First-principles data

ordered AgGaS0.5Se1.5 (C2), +0.8% biaxial strain in the (001) plane; hybrid DFT (HSE06); unit-cell edge length a: 12.44 Å; cell length b: 6.052 Å; lattice constant c: 5.877 Å; density: 5.309 g cm⁻³; average nearest-neighbour interatomic distance: 2.418 Å; d_min(Ga–first shell): 2.314 Å
SrTiPt (P4/nmm); HSE12s; volume per atom: 25 Å3/atom
KAgSe (P6_3/mmc); r2SCAN+D3(BJ) (remark: doubtful: it includes the strain energy of another functional's geometry); formation energy: -0.8 eV atom⁻¹
Sr4ZnMg (P4/mmm); MACE-MPA-0 (machine-learned potential); formation energy: -0.1 eV atom⁻¹
Ba2AgSb (R3m); PET-MAD-S 1.6+D3(BJ) (machine-learned potential); lowest q = 0 optical phonon frequency ν_opt (minus sign if imaginary): 58.51 1/cm; average lattice thermal conductivity at 300 K: 1.074 W/m-K; phonon thermal conductivity perpendicular to the c-axis at 300 K: 1.051 W/m-K; c-axis lattice thermal conductivity at 300 K: 1.120 W/m-K; direction-averaged lattice contribution to the thermal conductivity at 300 K with every element isotopically pure: 1.077 W/m-K
ZnTiF6 (Fm-3m), -1.5% biaxial strain in the (001) plane; r2SCAN50; theoretical direct gap Eg,dir: 10.89 eV
SrAl2H2 (P-3m1); hybrid DFT (HSE06); volume per atom: 17 Å3/atom; vs lab value: volume 16.75 Å³/atom (diffraction)
Ti3Pt2PdZn2Al (Amm2); DFT (PBEsol) (remark: without LO-TO splitting); highest phonon wavenumber at q = 0 (without LO–TO splitting): 345 1/cm
Nb3Au (Cmmm); DFT (r2SCAN); density: 11.15 g cm⁻³; average nearest-neighbour interatomic distance: 2.797 Å; unit-cell edge length a: 3.462 Å; cell length b: 4.394 Å; lattice constant c: 9.315 Å; average nearest-neighbor distance at the 14-coordinate Au site: 3.030 Å
MgHfIrRh (F-43m); BEEF-vdW; average DOS within approximately ±0.2 eV of the Fermi level: 0.273 states/eV per atom; mean Fermi speed: 3.997 10⁵ m/s; GH: 70.06 GPa; polycrystalline Young's modulus (Hill): 184.3 GPa; elastic tensor component C11: 234.2 GPa; elastic tensor component C12: 132.5 GPa
hexagonal Mg3BN3; hybrid DFT (HSE06); theoretical Eg: 2.5 eV
ordered Mg0.4Cd0.4Zn0.2Se (Imm2); DFT (PBEsol); formation energy: -0.8 eV atom⁻¹
TiV2Co6Sn3 (Immm), at 8 GPa; DFT (r2SCAN); total magnetic moment per atom: 0.7 Bohr magnetons per atom
Ni3In (P6_3/mmc); hybrid DFT (HSE06) (remark: doubtful); formation energy: -0.1 eV atom⁻¹; vs lab value: formation enthalpy -47.1 kJ/mol (at 298 K)
HfNi6Ge (P-6m2); DFT (r2SCAN); room-temperature resistivity: 29 uOhm cm
Ba4BiAsO8 (Cmmm), on the lattice of Ba4BiSbO8; DFT (r2SCAN) (remark: without LO-TO splitting); highest phonon wavenumber at q = 0 (without LO–TO splitting): 597 1/cm
V2AlC MAX phase (P63/mmc), -1% uniaxial strain along [11-20]; DFT (PBEsol); average DOS within approximately ±0.2 eV of the Fermi level: 0.547 states/eV per atom; E(ε) − E(0): 1.259 meV atom⁻¹; axial stress under uniaxial loading (tensile positive): -3.313 GPa
Sr2CdSb2 (Cmc2_1), +1% uniaxial strain along [001]; AM05; volume per atom: 33 Å3/atom
InAl2PBi2 (P3m1); DFT (r2SCAN); average DOS within approximately ±0.2 eV of the Fermi level: 0.076 states/eV per atom
Ir3RhIn4 (Im-3m); PET-OMAD-S (machine-learned potential); highest Γ-point phonon frequency of the simulation cell: 202.8 1/cm
Hf2GaSb3 (P-4m2), at 3 GPa; PET-MAD-S 1.6 (machine-learned potential) (remark: without LO-TO splitting); highest phonon wavenumber at q = 0 (without LO–TO splitting): 196 1/cm
TiCu2Ir (Fm-3m); hybrid DFT (HSE06) (remark: without LO-TO splitting); highest phonon wavenumber at q = 0 (without LO–TO splitting): 233 1/cm
Ta2Al (Fmmm), on the lattice of Mo2Al; DFT (PBEsol); room-temperature resistivity: 17 uOhm cm; vs lab value: unstrained Ta2Al (P42/mnm): resistivity 462 μΩ cm
Ta2V3Cr (R-3m); DFT (LDA) (remark: doubtful: the average over energy may be far from the value at the Fermi level itself, and can even change the other way); average DOS within approximately ±0.2 eV of the Fermi level: 0.715 states/eV per atom